Crystal & Space group & Case & Method & Remark & Result & lab value \\
\hline
Sn$_2$SiGeO$_8$ & Pmmm & - & DFT-LDA & - & direction-averaged hole mass m$_h$ (harmonic mean) 1.670 m_0 & - \\
Al$_3$GaSb$_2$Bi$_2$ & C2 & - & GGA-PBE & - & E$_f$ -0.1 eV atom⁻¹ & - \\
MnTiSi$_2$(100) surface & Pmn2$_1$ & 7.5 Å slab & GGA-PBEsol & - & mean nearest-neighbour (NN) spacing 2.380 Å; slab thickness d between the centres of the outermost atoms 5.907 Å; minimum distance between any two atoms 2.308 Å & - \\
tellurium-I & - & Sb at a substitutional site (Sb$_{\mathrm{Te}}$), 1 out of 27 & PBE+D3(BJ) & - & unit-cell edge length a 4.344 Å; c lattice constant 5.880 Å; average distance from the impurity site to the 2 nearest atoms 2.928 Å; atomic volume change ΔΩ/Ω$_0$ -0.744 % & - \\
NiAl (nickel monoaluminide) & P2$_1$3 & (001) surface, 11.6 Å slab & GGA-PBE & - & work function φ 4.3 eV & NiAl (CsCl structure (B2), Pm-3m): work function 4.81 eV ((110) face, photoemission low-energy cutoff) \\
AlZnScO$_4$ & R3m & - & MACE-MPA-0 (machine-learned potential) & - & Voigt–Reuss–Hill shear modulus 22.38 GPa; Hill-averaged Young's modulus 63.93 GPa; elastic modulus C$_{11}$ 196.1 GPa; elastic modulus C$_{12}$ 176.5 GPa; elastic modulus C$_{13}$ 82.21 GPa; elastic modulus C$_{33}$ 264.8 GPa & - \\
ordered Hf$_{0.5}$Zr$_{0.5}$Se$_2$ & P$\bar{3}$m1 & Sb dopant on a Se site (Sb$_{\mathrm{Se}}$) (site 4 of 4), 12.5% Sb doping & rev-vdW-DF2 & - & unit-cell edge length a 3.712 Å; c lattice constant 25.29 Å; average distance from the impurity site to the 3 nearest atoms 3.035 Å; atomic volume change ΔΩ/Ω$_0$ 0.607 % & - \\
Sc6In2CN & Fm-3m & - & optB88-vdW & doubtful: it includes the strain energy of another functional's geometry & energy of mixing ΔE$_{mix}$ (reference states: Sc$_3$InN and Sc$_3$InC, both in space group Pm$\bar{3}$m) -8.788 meV atom⁻¹ & - \\
MnK$_2$Te$_2$ & Ibam & Sb dopant on a Te site (Sb$_{\mathrm{Te}}$), 25% Sb doping & revPBE & - & M$_{tot}$ per cell 9 Bohr magnetons; largest single-site spin moment (m$_{max}$) 4.369 Bohr magnetons & - \\
PtSn$_2$ZrSe$_8$ & P2/m & nanosheet, 2 layers thick & PBE+D3(BJ) & - & ionization energy 5.7 eV & - \\
Ta$_2$HfC$_3$(001) surface & I4/mmm & 13.5 Å slab & vdW-DF-cx & - & work function φ 3.8 eV & - \\
SnCu$_2$Mg$_2$Sb & Pmn2$_1$ & - & GGA-PBEsol & - & electronic density of states near the Fermi level (within about 0.4 eV) 0.260 states/eV per atom & - \\